Computed values

## rhombohedral Co3Al3Si in R-3m, substitutional arsenic on the silicon site, sublattice concentration 1/4
DFT (r2SCAN) results
remark: doubtful
total magnetization of the cell: 5.803 μ_B

## monoclinic Hf5Ti3C8 in C2/m
PET-OMat-S (machine-learned potential) results
Debye temperature ΘD from the average sound velocity: 542.3 K

## chalcopyrite cadmium germanium diarsenide, substitutional magnesium on the germanium site, sublattice concentration 1/8
hybrid DFT (HSE06) results
calculated maximum bandgap in the neighbourhood of the Fermi energy: 0.490 eV
calculated energy of the lowest unoccupied state relative to the highest occupied state: 0.000 eV
measured: undoped CdGeAs2 (I-42d): band gap = 0.57 eV

## Pt2InS3 in P-3m1
SevenNet-l3i5 (machine-learned potential) results
Hill shear modulus: 17.48 GPa
aggregate Young's modulus Y (VRH): 46.29 GPa
elastic stiffness constant C11: 103.1 GPa
elastic stiffness constant C12: 52.04 GPa
elastic stiffness constant C13: 27.90 GPa
elastic stiffness constant C33: 38.37 GPa

## germanium-III, substitutional tellurium impurity (site 2 of 2), 8.33% Te doping
hybrid DFT (HSE06) results
calculated energy of the lowest unoccupied state relative to the highest occupied state: 0.020 eV

## tetragonal MgCdZn2O4 in I-4, neutral zinc on the cadmium site, pure-element reservoirs, 32-atom supercell
DFT (PBEsol) results
formation enthalpy: -0.83 eV

## tetragonal Sc3Ir2Sn in P4/mmm, neutral tin on the iridium site, 24-atom supercell
DFT (PBEsol) results
density of states N(E) averaged over approximately EF ± 0.4 eV: 0.481 states/eV per atom

## monoclinic SrMg5O6 in C2/m
rigid-ion Morse (force field) results
compression modulus: 135 GPa

## trigonal SnPt3Se8 in P-3m1, substitutional arsenic on the selenium site (site 1 of 4), sublattice concentration 1/32
r2SCAN+D3(BJ) results
remark: doubtful: two programs disagree under rVV10
lattice constant c: 21.68 Å

## orthorhombic SrTiSi2O7 in Cmcm, substitutional molybdenum on the titanium site, sublattice concentration 1/4
hybrid DFT (HSE06) results
lattice constant a: 5.363 Å
unit-cell parameter b: 14.60 Å
lattice constant c: 7.081 Å
average distance from the dopant atom to the nearest neighboring atom: 1.672 Å
relative change in mean atomic volume: 0.446 %

## monoclinic V3Ni2Ir in C2/m
SevenNet-0 (machine-learned potential) results
Hill shear modulus: 48.50 GPa
aggregate Young's modulus Y (VRH): 132.5 GPa
highest phonon frequency at q = 0 for the cell used in the calculation: 209.8 cm⁻¹
energy of mixing ΔE_mix (reference states: VIr and VNi, both in space group P4/mmm): 11.39 meV atom⁻¹
ν (Hill average): 0.366
isotropic aggregate VP: 4.746 km s⁻¹

## Zr3AlC2 MAX phase in P63/mmc, Sn substituting for Zr (6-fold site), 1 in 18
DFT (LDA) results
remark: doubtful: it includes the strain energy of another functional's geometry
substitution energy: 6.02 eV

## (11-20)-oriented rhombohedral Pt2AgCu4 surface in R3m, slab thickness = 4.0 Å
r2SCAN+D3(BJ) results
density of states N(E) averaged over approximately EF ± 0.2 eV: 0.666 states/eV per atom

## W4Ni9 in R-3m
MEAM (force field) results
remark: doubtful: it relaxed to a cell whose proportions differ from the given one's by over 8%; without LO-TO splitting
ω_max(Γ): 1611 cm⁻¹

## Y3PS2 in P-3m1, neutral P interstitial, 24-atom cell, from the pure elements
DFT (PBEsol) results
formation enthalpy: 2.85 eV

## tetragonal ZrTiCu2Si4 in P4mm
DFT (r2SCAN) results
calculated electronic band gap: 0.00 eV